DFT results

At the r²SCAN+U level, Ba2CuTeO6 (space group Cmc21) shows a modulus of elasticity in shear of 52 GPa.
At the DFT (PBEsol) level, Ti2W3Mo5Re4 (space group P4/mmm) shows a modulus of elasticity in shear of 136 GPa and an E-modulus of 354 GPa.
According to DFT (PBEsol), Sr2YbNb4O8Te (space group P21/m) has a modulus of elasticity in shear of 58 GPa and an E-modulus of 149 GPa.
According to DFT (PBEsol), CaBeGe (space group P63/mmc) has a modulus of elasticity in shear of 53 GPa and an E-modulus of 124 GPa.
At the r²SCAN+D4 level, Sb8Se3 (space group R-3m) shows a modulus of elasticity in shear of 22 GPa and an E-modulus of 55 GPa.
At the DFT (r2SCAN) level, ScMn3Co8Si4 (space group Pm-3m) shows a modulus of elasticity in shear of 121 GPa and an E-modulus of 307 GPa.
At the DFT (r2SCAN) level, SrGe2 (space group I41/amd) shows a modulus of elasticity in shear of 26 GPa and an E-modulus of 65 GPa.
According to DFT (r2SCAN), HfSi2O6 (space group C2/c) has a modulus of elasticity in shear of 62 GPa and an E-modulus of 155 GPa.
At the DFT (r2SCAN) level, cubic antiperovskite Mg3SbN shows a modulus of elasticity in shear of 68 GPa and an E-modulus of 162 GPa.
According to DFT (r2SCAN), TlInSe2 (space group R-3m) has a modulus of elasticity in shear of 22 GPa and an E-modulus of 56 GPa.
According to DFT (r2SCAN), Be4TeO7 (space group P63mc) has a modulus of elasticity in shear of 124 GPa and an E-modulus of 309 GPa.
At the DFT (r2SCAN) level, Sr8Ti8N15 (space group P-4m2) shows a modulus of elasticity in shear of 56 GPa and an E-modulus of 145 GPa.
At the DFT (r2SCAN) level, Be2SiO4 (space group P-42m) shows a modulus of elasticity in shear of 116 GPa and an E-modulus of 285 GPa. In experiments on Be2SiO4 (R-3), the shear modulus is 98.9 GPa (isotropic average of measured elastic constants).
According to r²SCAN+U, SrHfV2O8 (space group C2/c) has a modulus of elasticity in shear of 33 GPa and an E-modulus of 82 GPa.
At the DFT (r2SCAN) level, Sc4SbSeI4 (space group P2/m) shows a modulus of elasticity in shear of 12 GPa and an E-modulus of 29 GPa.
At the r²SCAN+rVV10 level, SrLaAgTe3 (space group Pnma) shows a modulus of elasticity in shear of 19 GPa and an E-modulus of 48 GPa.
According to DFT (r2SCAN), Mg9Si5 (space group P63/m) has a modulus of elasticity in shear of 43 GPa and an E-modulus of 104 GPa.
At the r²SCAN+rVV10 level, Ge2As2Se (space group Cmc21) shows a modulus of elasticity in shear of 26 GPa and an E-modulus of 64 GPa.
According to r²SCAN+rVV10, Cd8SbAsP2I4 (space group P1) has a modulus of elasticity in shear of 9 GPa and an E-modulus of 26 GPa.
According to DFT (r2SCAN), SrN2 (space group I4/mmm) has a modulus of elasticity in shear of 38 GPa and an E-modulus of 98 GPa.
According to r²SCAN+rVV10, Cs2InGaTe4 (space group C2/c) has a modulus of elasticity in shear of 7 GPa and an E-modulus of 20 GPa.
According to r²SCAN+U, Ni2MnF6 (space group P42/mnm) has a modulus of elasticity in shear of 37.8 GPa and an E-modulus of 102 GPa.
According to DFT (r2SCAN), Fe3Al2B2 (space group P2/m) has a modulus of elasticity in shear of 136 GPa and an E-modulus of 327 GPa.
According to r²SCAN+rVV10, GeIrSe (space group P21/c) has a modulus of elasticity in shear of 92 GPa and an E-modulus of 229 GPa.